Au2 K1 Li1 S2 in Amm2 by WC → theoretical E_g^dir 2.042 eV
hexagonal InGaO3 in P63/mmc, at 3 GPa by GGA-PBE → theoretical E_g^dir 1.966 eV [experiment: InGaO3 (β-Ga2O3 type, C2/m) at ambient pressure: band gap 3.3 eV (approximate)]
GaAl6Sb7 in R3m by PBE+D3 → theoretical E_g^dir 0.601 eV
InAlN2 in Pmc21 by optB86b-vdW → theoretical E_g^dir 1.274 eV [experiment: Al0.5In0.5N (alloy, wurtzite, P63mc): optical gap 2.56 eV (film, sputtered on sapphire, degenerate n-type 10^20-10^21 cm-3, Burstein-Moss shifted)]
Ge1 N2 Sn1 in Ima2 by PBE0@PBE → theoretical E_g^dir 2.770 eV
Al1 Ga2 P3 in Imm2, shear strain of +6.75% between the [001] and [100] directions by LDA → theoretical E_g^dir 1.749 eV
zirconium titanate (ZrTiO4) in Cmmm, -1% biaxial strain parallel to (001) by GW (G0W0@PBEsol) → theoretical E_g^dir 3.712 eV [experiment: unstrained ZrTiO4 (alloy, Pbcn): band gap 3.65 eV (diffuse reflectance at room temperature)]
In1 N2 Sc1 in R-3m, (0001) biaxial strain, ε_∥ = +2%, ε_⊥ = 0 by GW (G0W0@PBE) → theoretical E_g^dir 2.554 eV
Sc2SeTe2, sheet by LDA → theoretical E_g^dir 0.999 eV
Ga1 In3 Se4 in P3m1 by GW (G0W0@PBEsol) → theoretical E_g^dir 0.936 eV
vacancy-ordered double perovskite potassium hexachlorotitanate by PBE0 → theoretical E_g^dir 4.172 eV
Bi1 F4 In1 in Cmmm by r²SCAN → theoretical E_g^dir 2.025 eV
Cs1 Cu1 Se2 in Cmcm by HSE03 → theoretical E_g^dir 1.385 eV
As2 Ga1 K2 Na1 in Ibam, -3% biaxial strain parallel to (001) by PBE0@PBE → theoretical E_g^dir 2.452 eV
Be4SeS3 in P-43m by GGA-PBEsol → theoretical E_g^dir 2.436 eV
Sb2 Se2 Te1, 2D sheet by HSE06@PBE → theoretical E_g^dir 1.368 eV
Re2 S1 Se3, 2D sheet, under an in-plane biaxial strain of +1.5% by HSE → theoretical E_g^dir 1.977 eV
rock-salt lead selenide in Fm-3m, (110) biaxial strain, ε_∥ = +1.6%, ε_⊥ = 0 by GGA-PBE → theoretical E_g^dir 0.354 eV [experiment: unstrained PbSe (rocksalt, Fm-3m): smallest direct gap 0.29 eV (300 K, direct)]
lithium metagermanate (Li2GeO3) in Cmc21 by HSE06@PBE → theoretical E_g^dir 5.598 eV [experiment: optical gap 6.0 eV]
carbon dioxide (CO2) in P6222 by HSE → theoretical E_g^dir 8.679 eV
Al1 As1 Ga1 Sb1 in P3m1 by GGA-PBEsol (remark: doubtful: the gap is so narrow that the bands may be crossed or inverted) → theoretical E_g^dir 0.107 eV
zinc-blende indium phosphide in F-43m by HSE06@PBE → theoretical E_g^dir 1.322 eV [experiment: band gap 1.35 eV (cubic (-43m))]
As1 Nb2 O10 Ta1 in Amm2 by HSE → theoretical E_g^dir 4.585 eV
Ge1 O6 Si1 Sn2 in R3 by WC → theoretical E_g^dir 3.046 eV
Mo1 Se1 Te1 in R3m, +1.2% biaxial strain parallel to (0001) by LDA → theoretical E_g^dir 1.271 eV
ilmenite-type lithium niobate in R-3 by mBJ → theoretical E_g^dir 4.753 eV [experiment: LiNbO3 (R3c): smallest direct gap 4.12 eV (optical absorption)]
SrPbZrTiO6 in P4mm, +3% uniaxial strain along [001] by WC → theoretical E_g^dir 2.396 eV
Mo1 S2 Se2 W1 in P-6m2, +1% uniaxial deformation along [1-100], cell otherwise fixed by HSE06@PBE → theoretical E_g^dir 1.027 eV [experiment: Mo1 S2 Se2 W1 (alloy, P63/mmc): optical gap 1.74 eV (nanostructure, UV-Vis absorbance)]
Al1 B1 N2 in Cm, -0.5% biaxial strain parallel to (001) by HSE06@PBE → theoretical E_g^dir 4.059 eV
Ge1 N4 Si2 in P21/m by HSE06@PBE → theoretical E_g^dir 5.154 eV
Cd1 Mg1 S1 Se1 in P3m1, +2.4% biaxial strain parallel to (10-10) by GGA-PBE → theoretical E_g^dir 1.137 eV
Mo2 S1 Se3 in P3m1 by GGA-PBE → theoretical E_g^dir 1.196 eV